rock-salt cadmium(II) sulfide in Fm-3m, cubic; GGA-PBE; volume 20.7 Å3/atom; vs experiment: CdS (F-43m): volume = 24.81 Å³/atom (diffraction)
AlB2-type YB2 in P6/mmm; r²SCAN; intrinsic resistivity at 300 K 14.6 μΩ-cm; vs experiment: resistivity = 39 μΩ cm (298 K)
alpha-magnesium hydride, uniaxial strain ε = -0.5% along [110]; GGA-PBEsol; volume 10.0 Å3/atom; vs experiment: unstrained MgH2 (P42/mnm): volume = 10.27 Å³/atom (diffraction)
KCdP in P4/nmm; WC (remark: doubtful); m_h* (harmonic average over directions) 0.513 m_0
SrBi3 in Pm-3m; PET-OMAD-S (machine-learned potential) (remark: without LO-TO splitting); ω_max(Γ) 117 cm^-1
rock-salt strontium telluride, under biaxial strain of +1.2% in the (110) plane; DFT-LDA; m_h* (harmonic average over directions) 0.308 m_0; strain energy per atom 2.422 meV/atom; ⟨σ_∥⟩ (tension positive) 0.899 GPa
HgZnSSe in R3m, rhombohedral; GGA-PBEsol; enthalpy of formation -0.41 eV per atom
B2 rhodium aluminide in Pm-3m, cubic, at 6 GPa; GGA-PBEsol; electron-phonon coupling constant λ 0.110; electron mean free path (EMFP) at 300 K 61.12 nm
BaSrMo2O8 in I-4, tetragonal; GGA-PBEsol; volume 15.4 Å3/atom
Co3NiAl4 in Im-3m, cubic; GGA-PBE; net magnetic moment μ 0.08 μB/atom
2H-tin(IV) sulfide in P-3m1, trigonal; DFT-LDA; calculated electronic band gap 1.03 eV; vs experiment: band gap = 2.31 eV
Li2ZrN2 in P-3m1, -1% uniaxial strain along [11-20]; LAK; calculated direct band gap 2.913 eV